TiSeS4 (P2/m, no. 10) was studied in PET-OMAD-S+D3(BJ) (machine-learned potential) (remark: doubtful: it relaxed to a cell whose proportions differ from the given one's by over 8%), where its volume equals 18.2 Å³/atom.
Within N12, CaTiBr5 (C2/c, no. 15) is found to have a volume of 31.5 Å³/atom.
Within rev-vdW-DF2, C2HgN2Se2 (C2/m, no. 12) (at 0.5 gigapascals) is found to have a calculated min. direct gap of 1.809 eV.
Within DFT (r2SCAN), IrCu3Al3 (R3m, no. 160) is found to have a volume of 13.6 Å³/atom.
MnAu3 (Pm-3m, no. 221) was studied in DFT (r2SCAN) (remark: not the ground state), where its calculated band gap equals 0.00 eV.
Within DFT (r2SCAN), MgAgHg2Te4 (Ama2, no. 40) is found to have a density of states within about 0.4 eV of the Fermi energy of 0.459 states/eV per atom, an arithmetic mean of the Voigt and Reuss shear moduli of 9.51 GPa, a VRH Young's modulus of 26.46 GPa, a Poisson's ratio (Voigt–Reuss–Hill average) of 0.390, a polycrystalline longitudinal elastic wave velocity vl of 2.877 km s⁻¹ and a transverse sound velocity vt of the polycrystalline aggregate of 1.220 km s⁻¹.
Within DFT (r2SCAN), scheelite-type CaSeO4 is found to have a density ρ of 4.068 g/cm³, a mean nearest-neighbor separation of 1.788 Å, a lattice constant a of 5.069 Å, a length of lattice vector c of 11.63 Å and an average distance from the Se site to its 4 nearest neighbors of 1.656 Å. In the lab, CaSeO4 (I41/a) shows a density of 3.93 g/cm³ (tetragonal) and a = 5.054, c = 11.678 Å (single crystal, single-crystal X-ray diffraction).
MnGeTe4 (C2/m, no. 12) was studied in rVV10 (remark: without LO-TO splitting), where its highest phonon wavenumber at q = 0 (without LO–TO splitting) equals 212 cm⁻¹.
Within BLYP, Zr2TiCN2 (P3m1, no. 156) (remark: doubtful: it includes the strain energy of another functional's geometry) is found to have a formation energy of -1.60 eV atom⁻¹.
Within hybrid DFT (HSE06), SnO2 (P6_222, no. 180) (remark: doubtful) is found to have a hole conductivity effective mass (directional harmonic mean) of 8.441 m_e.
XeF3 (P2_1/c, no. 14) was studied in HSE06+D3, where its calculated band gap equals 4.97 eV.
ThZrTiO6 (Cm, no. 8) (+1.6% [100] uniaxial strain, lateral dimensions fixed) was studied in DD-RSH-CAM+SOC, where its calculated min. direct gap equals 6.466 eV.